GaSn2Sb (I-42d), In atom occupying a Ga lattice site (In_Ga), 1/8 substitution by r²SCAN -> density of states N(E) averaged over approximately EF ± 0.4 eV 0.069 states/eV per atom
Fe5B2Si (I4/mcm), Mg atom occupying a Si lattice site (Mg_Si), 1/4 substitution by r²SCAN -> substitution energy 2.8 eV
TiNiSb (F-43m), Co atom occupying a Ni lattice site (Co_Ni), 1/8 substitution by PBEsol -> density of states N(E) averaged over approximately EF ± 0.4 eV 1.212 states/eV per atom
ordered In0.2Ga0.8N (Imm2) by vdW-DF-cx -> calculated largest Eg near the Fermi energy 1.095 eV, calculated energy separation between the highest filled and lowest empty states 1.095 eV [measured: In0.2Ga0.8N (alloy, P63mc): band gap = 2.66 eV (film, 45 nm, band-edge photoluminescence peak)]
FeRh5Ga4(110) slab (P4/mmm), slab thickness = 4.2 Å by HSE06 -> calculated bandgap energy 0.0 eV
half-Heusler ZrNiGe(110) slab (F-43m), slab thickness = 4.1 Å by r²SCAN -> calculated direct gap Eg,dir 0.433 eV
Mg3TiRh4 (R-3m), neutral Mg vacancy defect (Vac_Mg) (next to 6 Mg and 8 Rh), 32-atom supercell, referenced to the pure elements by TM (remark: doubtful: it includes the strain energy of another functional's geometry) -> formation energy E_f 3.5 eV
L12 NbRu3 by MS-PBEl -> density of states N(E) averaged over approximately EF ± 0.4 eV 1.075 states/eV per atom
GaAl7P8 (P3m1), neutral P vacancy (site 4 of 8), 64-atom cell by PBEsol (remark: doubtful: the moment doesn't fit the electron count, so bands are partly filled on this k-mesh) -> net spin magnetic moment per cell 0.556 Bohr magnetons, largest atomic spin magnetic moment 0.045 Bohr magnetons
Ta2NbHfO8 (Pmmm) by PBEsol -> formation energy per atom -2.9 eV atom⁻¹
Sc3NiZn2 (Cmmm) by HISS -> calculated bandgap energy 0.0 eV
DyAl3 (Pm-3m), (111) surface, 7.3 Å film by PBEsol -> work function φ 3.9 eV
In4Te2SeS (R3m), I atom occupying a Te lattice site (I_Te) (site 2 of 2), 1/8 substitution by r2SCAN+D4 (remark: doubtful) -> substitution energy 0.6 eV
Sr2Ca3LaTe6 (C2/m), K atom occupying a Sr lattice site (K_Sr), 1/6 substitution by HSE06 -> density of states N(E) averaged over approximately EF ± 0.4 eV 0.174 states/eV per atom
Fe5Si (P2/m) by MACE-MPA-0 (machine-learned potential) -> cell volume per atom 11 Å³ per atom
Ca3La2 (R-3m), neutral antisite La on the Ca sublattice (La_Ca) (next to 12 Ca), Ca-rich limit, 35-atom supercell by MACE-MPA-0 (machine-learned potential) -> formation energy E_f 0.3 eV
Cr23C6 (Fm-3m) by v2-sregTM -> density of states N(E) averaged over approximately EF ± 0.4 eV 0.833 states/eV per atom
Zr4InC2S(11-20) slab (P-6m2), slab thickness = 8.4 Å by r²SCAN -> work function φ 3.1 eV
K2NaNbSe4, (100) film, about 12 Å thick (on the ordered crystal's own axes), with Te for the outermost Se by HSE06 -> calculated bandgap energy 2.1 eV
ordered In0.6Ga0.4N (Imm2), O atom occupying a N lattice site (O_N) (site 3 of 3), 1/15 substitution by r2SCAN+rVV10 -> substitution energy -2.1 eV
CuBSSe (Cc), (010) surface, 10.8 Å film by PET-OMAD-S (machine-learned potential) -> γ_surf 0.4 J/m²
MoPt2 (Immm), (110) surface, 9.0 Å film by PET-OMat-S (machine-learned potential) -> γ_surf 1.9 J/m²
Zr2AuAg(110) slab (P4mm), slab thickness = 7.4 Å by optB88-vdW (remark: doubtful: it includes the strain energy of another functional's geometry) -> γ_surf 1.6 J/m²
LaY4LuO9 (Cm), Cl substituting for O (next to 2 La and 3 Y), 1 in 27 by HSE06 -> calculated largest Eg near the Fermi energy 5.206 eV, calculated energy separation between the highest filled and lowest empty states 0.000 eV
Cr3N2, slab model of the (0001) surface, thickness ~7 Å, P replacing the outermost N atoms by PBEsol -> work function φ 5.4 eV
MgPtSn (P-62m), Al atom occupying a Pt lattice site (Al_Pt) (next to 3 Mg and 6 Sn), 1/9 substitution by mBEEF -> density of states N(E) averaged over approximately EF ± 0.4 eV 0.331 states/eV per atom
tetragonal BaO2, Al atom occupying an O lattice site (Al_O), 1/32 substitution by r2SCAN+rVV10 -> net spin magnetic moment per cell 0.926 Bohr magnetons, largest atomic spin magnetic moment 0.042 Bohr magnetons
Ti2InS (R3m), Se atom occupying a S lattice site (Se_S), 1/7 substitution by HSE06 -> density of states N(E) averaged over approximately EF ± 0.4 eV 0.534 states/eV per atom
Cu2AlTeSe2 (Cmc21) by r2SCAN+D3(BJ) -> formation energy per atom -0.4 eV atom⁻¹
BaAu3Ge (C2/m), Sb atom occupying a Ge lattice site (Sb_Ge), 1/6 substitution by WC (remark: doubtful: it includes the strain energy of another functional's geometry) -> substitution energy 0.4 eV
NbCo2Te3 (P2_1/m) by HSE06 -> calculated bandgap energy 0.0 eV
Y2IrPt3Al4 (P-4m2), Sn atom occupying an Al lattice site (Sn_Al) (site 1 of 3), 1/16 substitution by HSE06 -> substitution energy 0.8 eV